formula, space group, case, theory, result, lab value
KInO₂, P6₃/mmc, "(112̄0) face, 8.3 Å film", HSE, calculated smallest direct gap 3.211 eV, -
BeCdSn₂As₄, I4̄, "(100) face, 11.6 Å film", GGA-PBEsol, calculated smallest direct gap 0.612 eV, -
WSSe, Pmma, "nanosheet, 1 layer", rVV10, calculated smallest direct gap 1.589 eV, "WSSe (alloy, P63/mmc): optical gap 1.77 eV (1 layer, micro-photoluminescence peak)"
CdHgSSe, P3m1, "(112̄0) face, 4.2 Å film", DFT-LDA, calculated smallest direct gap 2.081 eV, -
tristrontium dibismuthide, P3̄m1, "(112̄0) face, 8.4 Å film", HSEsol, calculated smallest direct gap 0.529 eV, -
Ba₂CdSb₂, Cmc2₁, -, r²SCAN+SOC, calculated smallest direct gap 0.696 eV, -
Sb₂STe₂, Pm, "nanosheet, 2 layers", DFT-LDA, calculated smallest direct gap 0.446 eV, -
Li2RaSiS4, I-42m, -, HSE, calculated smallest direct gap 3.848 eV, -
AgTlO₂, R3̄m, "(112̄0) face, 12.0 Å film", HSE, calculated smallest direct gap 0.720 eV, -
cotunnite hafnium(IV) oxide, Pnma, "(010) face, 8.2 Å film", GGA-PBEsol, calculated smallest direct gap 3.888 eV, "bulk HfO2 (monoclinic, P21/c): smallest direct gap 5.61 eV (powder, 300 K, diffuse reflectance)"
Cs₂TlAs, P2₁/m, "(010) face, 9.9 Å film", HSE12s, calculated smallest direct gap 0.890 eV, -
K₆O₂Se, P3̄1m, "(112̄0) face, 10.3 Å film", r²SCAN+D3(BJ)-ATM, calculated smallest direct gap 1.025 eV, -
CsPbTlBr₆, P312, "(112̄0) face, 3.8 Å film", HSE, calculated smallest direct gap 3.058 eV, -
stannous sulfide, P2₁2₁2₁, "(010) face, 14.8 Å film", HSE, calculated smallest direct gap 1.625 eV, "bulk SnS (orthorhombic, Pnma): smallest direct gap 1.3 eV (approximate)"
caesium silver bismuth chloride, I4/m, "(100) face, 3.8 Å film", HSE, calculated smallest direct gap 0.640 eV, -
Ti₂PdS₆, P1̄, -, HSE12, calculated smallest direct gap 1.631 eV, -
Cs2TeO2F4, C2/m, "(010) surface, 12.5 Å film", HSE, calculated smallest direct gap 5.102 eV, -
KIrSe₂, R3̄m, "(112̄0) face, 9.7 Å film", TASK, calculated smallest direct gap 0.789 eV, -
diyttrium triselenide, Fddd, "(001) face, 18.1 Å film", r²SCAN, calculated smallest direct gap 1.980 eV, -
barium metaniobate, Pbam, "(100) face, 9.1 Å film", GGA-PBEsol, calculated smallest direct gap 2.905 eV, "bulk BaNb2O6 (C2221): band gap 3.84 eV (powder, diffuse reflectance)"
CaMgP₂Se₆, R3, "nanosheet, 4 layers", vdW-DF-cx, calculated smallest direct gap 2.372 eV, -
RbAu₂PSe₄, I222, "(010) face, 16.0 Å film", HISS, calculated smallest direct gap 2.848 eV, -
MgHg₂Te₃, Cc, -, HISS, calculated smallest direct gap 1.316 eV; hole mass (harmonic mean over directions) 0.213 m_e, -
CsTlCu₂Cl₄, I222, "(100) face, 18.4 Å film", r²SCAN, calculated smallest direct gap 2.829 eV, -